Calculated properties

Compound & Symmetry & Case & experiment & Method & Remark & Result \\
\hline
SnPb2Si3Ge6 & No. 157 & -0.8% biaxial strain in the (0001) plane & - & MS2 & - & E(ε) − E(0) 1.513 meV atom⁻¹; avg. in-plane stress (+ = tension) -1.184 GPa \\
InSb3Se2Te4 & - & two-dimensional crystal & - & DFT-PBE & - & ΔHf -0.22 eV/atom \\
CsAsCl4 & No. 65 & - & - & DFT-r2SCAN & - & density 2.770 g/cm3; mean NN distance 2.634 Å; cell parameter a 10.32 Å; cell parameter along the b axis 10.40 Å; lattice parameter c 3.904 Å; Cl-site bond distance averaged over the first neighbor shell 2.530 Å \\
SrCaHf2O6 & No. 38 & - & - & DFT-PBEsol & - & density 7.603 g/cm3; mean NN distance 2.136 Å; cell parameter a 7.647 Å; cell parameter along the b axis 3.160 Å; lattice parameter c 10.50 Å; mean Hf-site bond distance (CN = 6) 2.088 Å \\
B2NP & No. 187 & - & - & r2SCAN+rVV10 & - & average volume per atom 12.4 Å^3/atom \\
WVS2Se2 & No. 156 & - & - & DFT (LDA) & doubtful: it includes the strain energy of another functional's geometry & ΔHf -0.86 eV/atom \\
cubic CdSe & No. 216 & - & CdSe (hexagonal, P63mc): static permittivity 10.6 (298 K) & PBE+D3(BJ) & doubtful & low-frequency dielectric constant 11.6 \\
GeSe & - & two-dimensional crystal & - & revPBE & - & electron affinity (EA) 3.27 eV \\
LuAl3O6 & No. 148 & - & - & DFT-PBE & - & calculated bandgap energy 4.76 eV \\
TiOF2 & No. 123 & at 3 GPa & TiOF2 (cubic, Pm-3m) at ambient pressure: band gap 2.97 eV (powder, UV-Vis diffuse reflectance) & GW (G0W0 from LDA) & - & calculated bandgap energy 4.35 eV \\
ScTaO4 & No. 119 & - & - & DFT-PBE & - & density 5.965 g/cm3; mean NN distance 2.006 Å; cell parameter a 3.955 Å; lattice parameter c 10.32 Å; mean Sc-site bond distance (CN = 4) 2.064 Å \\
KSrCO3F & P-6m2 & on the lattice of KCaCO3F & - & GLLB-SC & doubtful & directionally averaged hole effective mass (harmonic mean) 3.255 m0 \\
hexagonal diamond Si & P63/mmc & - & Si (Fd-3m): smallest direct gap 3.29 eV (at 300 K, by electroreflectance, on a single crystal) & DFT-r2SCAN & - & calculated minimum vertical band gap 1.383 eV \\
Li2VF6 & No. 164 & - & - & DFT-PBE & - & spin polarization around the Fermi energy 100 %; largest local spin magnetic moment μ_spin 1.089 Bohr magnetons \\
GeSb2Se4 & - & two-dimensional crystal & - & DFT-r2SCAN & doubtful & IP 4.95 eV \\
ZrTi4Nb3N8 & No. 160 & +2% uniaxial strain along [0001] & - & DFT (LDA) & - & cell parameter a 3.005 Å; lattice parameter c 60.93 Å; density 7.042 g/cm3; mean NN distance 2.127 Å; minimum first-shell coordination distance d_min of N 2.087 Å; longest N–X distance (X = first-shell neighbor) 2.238 Å \\
Mg3ZnO4 & No. 221 & - & - & DFT (LDA) & - & isotropic aggregate VS 5.103 km/s; ΘD (elastic) 805.5 K \\
Li2Co3TaO8 & No. 166 & - & - & DFT-PBE & - & bulk modulus B0 136 GPa \\
LuNbO4 & No. 115 & - & - & r2SCAN+D3(BJ)-ATM & - & ΔHf -3.25 eV/atom \\
Al3PAs2 & No. 156 & on the lattice of Ga3PAs2 & - & DFT-PBE & - & bulk modulus B0 70 GPa \\
In2Ga2Se3Te & - & two-dimensional crystal, +0.75% biaxial strain in its plane & - & HSE06@PBE & - & calculated minimum vertical band gap 1.830 eV \\
NiMoP2 & P63/mmc & +1.2% uniaxial strain along [0001] & - & MACE-MPA-0 (machine-learned potential) & - & wavenumber of the lowest-lying optical phonon at the Brillouin zone centre (negative if imaginary) 90.55 cm-1 \\
cubic perovskite PbZrO3 & - & started as Pm-3m & density 7.9826 g/cm³ (cubic perovskite, 520 K, X-ray density from lattice constant), a = 4.161 Å (cubic perovskite, 520 K) & DFT-PBE & - & density 7.840 g/cm3; mean NN distance 2.267 Å; cell parameter a 4.186 Å; shortest Pb nearest-neighbor distance 2.960 Å \\
pyrochlore Lu2Zr2O7 & Fd-3m & - & - & DFT-PBEsol & - & wavenumber of the lowest-lying optical phonon at the Brillouin zone centre (negative if imaginary) 14.13 cm-1; orientationally averaged electronic relative permittivity εr,∞ 4.939; zero-frequency electronic refractive index (directional average) 2.222; ne − no 0.000 \\